Calculated properties

| compound | space group | case | method | volume per atom [Å³/atom] | observed |
|---|---|---|---|---|---|
| Hf5PbSe8 | C2/m | +1% biaxial strain in the (100) plane | rVV10 | 24.4 | - |
| Cd$_{3}$PbS$_{2}$Te$_{2}$ | R3m | - | r2SCAN | 32.1 | - |
| NaAu$_{3}$ZrTe$_{4}$ | P-42m | -3.6% (100) biaxial strain | PET-MAD-S 1.6 (machine-learned potential) | 29.9 | - |
| Ag$_{4}$Al$_{3}$ | I4mm | - | r2SCAN | 16.6 | - |
| TiS$_{2}$ | P6$_{3}$mc | - | rev-vdW-DF2 | 19.1 | TiS2 (C2/m): volume 39.12 Å³/atom (diffraction) |
| B$_{2}$Se$_{3}$ | P3$_{1}$21 | - | r2SCAN | 22.1 | - |
| Y$_{2}$NiGe$_{3}$ | P6/mmm | - | PBEsol | 19.1 | - |
| RbCaSbCl$_{6}$ | P312 | - | HSE06 | 34.7 | - |
| Si4CSn3 | Pmm2 | -1% biaxial strain in the (001) plane | GFN1-xTB (tight binding) | 21.2 | - |
| CH3F | P21/c | - | LDA | 7.8 | - |
| KYHfTiO6 | F-43m | - | LDA | 12.1 | - |
| PbPd$_{6}$Bi | Cmmm | P4/mmm-type ordering | PBEsol | 16.6 | - |
| ZnY$_{2}$SiN$_{4}$ | I-42m | - | r2SCANh | 14.0 | - |
| ScHf3C2O2 | P3m1 | - | r2SCAN | 12.2 | - |
| Zr$_{4}$CoNi | I422 | - | r2SCAN | 18.2 | - |
| bcc Ar | Im-3m | - | PBEsol+D3(BJ)-ATM | 41.6 | - |
| RhNi$_{2}$Cu$_{2}$Al$_{5}$ | P4mm | +1% (001) biaxial strain | r2SCAN | 12.6 | - |
| MgGeP2 | I-42d | +1% biaxial strain in the (001) plane | PBEsol+D3 | 21.6 | - |
| CoNi$_{3}$Al$_{4}$ | P4/mmm | - | PET-OMat-S (machine-learned potential) | 11.9 | - |
| Ba$_{2}$MgHgAs$_{4}$ | I-4m2 | - | r2SCAN | 27.0 | - |
| BaTiPb$_{2}$O$_{6}$ | F-43m | - | r2SCAN | 13.9 | - |
| NaLiSnF6 | P312 | - | PET-OMat-S (machine-learned potential) | 12.8 | - |
| TiMo$_{3}$N$_{4}$ | P2/m | - | PET-MAD-S 1.6 (machine-learned potential) | 10.0 | - |
| CrPt2In | P4/mmm | -1.2% biaxial strain in the (001) plane | r2SCAN | 16.1 | - |